{"compound": "Al7InN4P4", "space_group": "Cm", "system": "+2% biaxial strain in the (010) plane", "method": "LDA", "energy relative to the unstrained cell [meV/atom]": 9.574, "mean in-plane stress, positive in tension [GPa]": 5.053}
{"compound": "ordered Si0.5Ge2.5N4", "space_group": "Pm", "system": "biaxially strained by -0.75% in the (001) plane", "method": "PET-MAD-S 1.6+D3(BJ) (machine-learned potential)", "energy relative to the unstrained cell [meV/atom]": 1.650, "mean in-plane stress, positive in tension [GPa]": -2.954}
{"compound": "Mg5S6Zn", "space_group": "C2/m", "system": "-2% [100] uniaxial strain", "method": "WC", "energy relative to the unstrained cell [meV/atom]": 2.874, "uniaxial stress, positive in tension [GPa]": -2.651}
{"compound": "Br2Cs3Na3O2", "space_group": "Fmmm", "method": "PBE", "mean electron mass [m_e]": 0.35}
{"compound": "ordered GaSb0.5As0.5", "space_group": "P3m1", "method": "PET-OMAD-S (machine-learned potential)", "energy of formation [eV/atom]": -0.2}
{"compound": "HfO8Ta2Ti", "space_group": "Cmmm", "method": "PBE", "density of states within about 0.4 eV of the Fermi level [states/eV per atom]": 0.446, "spin polarisation near the Fermi level [%]": 52.19, "largest spin moment on one atom [μB]": 0.717}
{"compound": "As2BGa", "space_group": "R3m", "system": "under an applied pressure of 3 GPa", "method": "PBE", "remark": "doubtful: the gap is so narrow that the bands may be inverted", "mean electron mass [m_e]": 0.11}
{"compound": "ordered Sn0.875Ge0.125", "space_group": "Cm", "method": "LDA", "remark": "doubtful: it includes the strain energy of another functional's geometry", "energy of formation [eV/atom]": 0.0}
{"compound": "SnSiS4", "space_group": "I-4", "method": "PBEsol", "remark": "without LO-TO splitting", "top optical phonon [cm-1]": 524}
{"compound": "BaAl2HfO6", "space_group": "P4/mmm", "method": "MACE-MPA-0 (machine-learned potential)", "remark": "without LO-TO splitting", "top optical phonon [cm-1]": 842}
{"compound": "Al5InGa2Sb2As6", "space_group": "Pm", "method": "PBEsol", "shortest distance from In to its first shell of neighbours [Å]": 2.601, "longest distance from In to its first shell of neighbours [Å]": 2.778}
{"compound": "copper monobromide (CuBr)", "space_group": "P6_3/mmc", "measured": "CuBr (F-43m): formation enthalpy -104.6 kJ/mol (298 K)", "method": "LDA", "energy of formation [eV/atom]": -0.4}
{"compound": "AuPd", "space_group": "Fd-3m", "method": "PBEsol", "energy of formation [eV/atom]": -0.1}
{"compound": "Hg2STe2Zn", "space_group": "P3m1", "system": "same cell size and shape as Cd2ZnSTe2", "method": "MACE-MPA-0+D3(BJ) (machine-learned potential)", "bulk modulus [GPa]": 42}
{"compound": "nickelous oxide (NiO)", "space_group": "R-3m", "system": "+3% [11-20] uniaxial strain", "measured": "unstrained NiO (rhombohedral, R-3m): ordered moment 2 μB (for Ni, neutron diffraction)", "method": "mBJ", "largest spin moment on one atom [μB]": 1.719}
{"compound": "O6Si2Ti", "space_group": "C222", "system": "+2% biaxial strain in (001), no Poisson relaxation", "method": "PBE", "energy relative to the unstrained cell [meV/atom]": 8.334, "mean in-plane stress, positive in tension [GPa]": 4.384}
{"compound": "MgSiN2", "space_group": "R3m", "method": "PBE+D3(BJ)", "volume [Å³/atom]": 11}
{"compound": "MoO9Re2", "space_group": "P4/mmm", "method": "RPBE", "density of states within about 0.4 eV of the Fermi level [states/eV per atom]": 0.176}
{"compound": "Ba2C", "space_group": "R-3m", "method": "PET-OMAD-S (machine-learned potential)", "remark": "doubtful: it includes the strain energy of another functional's geometry", "energy of formation [eV/atom]": 0.5}
{"compound": "AlB3N4", "space_group": "Imm2", "system": "at 6 GPa", "method": "PBE+D4", "volume [Å³/atom]": 9}
{"compound": "zinc metasilicate (ZnSiO3)", "space_group": "Cm", "system": "-2% [001] uniaxial strain", "measured": "unstrained ZnSiO3 (C2/c): volume 11.05 Å³/atom (diffraction)", "method": "MACE-MPA-0 (machine-learned potential)", "volume [Å³/atom]": 11}
{"compound": "ordered Sn0.5Si0.5O2", "space_group": "I-4", "system": "same cell size and shape as GeSiO4", "method": "PBEsol", "remark": "doubtful", "hole mass (harmonic mean over directions) [m_e]": 3.163}
{"compound": "ordered Hf0.5Zr0.5O2", "space_group": "P-4m2", "system": "+3% axial strain along [001] at fixed cross-section", "method": "GW (G0W0@LDA)", "theoretical smallest direct gap [eV]": 6.177}
{"compound": "F6GeHg", "space_group": "P4/mmm", "method": "r²SCAN+D3(BJ)", "density of states within about 0.2 eV of the Fermi level [states/eV per atom]": 0.104}
{"compound": "KO6ScSn2", "space_group": "P4/mmm", "method": "PBE", "lowest optical phonon at the zone centre (negative if imaginary) [cm⁻¹]": -262.8}
{"compound": "spinel nickel orthogermanate", "system": "biaxially strained by +0.75% in the (001) plane", "measured": "unstrained Ni2GeO4 (spinel, Fd-3m): ordered moment 2.2 μB (for Ni, neutron diffraction)", "method": "PBEsol0", "largest spin moment on one atom [μB]": 1.702}
{"compound": "Cu6Pt", "space_group": "R-3m", "system": "under an applied pressure of 5 GPa", "method": "r2SCAN", "density of states within about 0.2 eV of the Fermi level [states/eV per atom]": 0.307}
{"compound": "magnesium germanium nitride (MgGeN2)", "space_group": "I-42d", "measured": "MgGeN2 (Pna21): band gap 4.28 eV (film, optical transmittance)", "method": "HSE06@PBE", "theoretical smallest direct gap [eV]": 3.907}
{"compound": "Al4GaInN6", "space_group": "P3m1", "system": "+2.4% biaxial strain in (11-20), no Poisson relaxation", "method": "HSE06@PBE", "theoretical band gap [eV]": 2.3}
{"compound": "Si2SSe3", "space_group": "C2", "method": "PBEsol", "mean distance from the Si site to its 4 nearest neighbours [Å]": 2.256}
{"compound": "Al2AsInSb2", "space_group": "Cm", "method": "HSEsol", "theoretical band gap [eV]": 1.2}
{"compound": "ordered Sn0.5Si0.5C", "space_group": "R3m", "method": "PET-OMat-S (machine-learned potential)", "remark": "without LO-TO splitting", "top optical phonon [cm-1]": 783}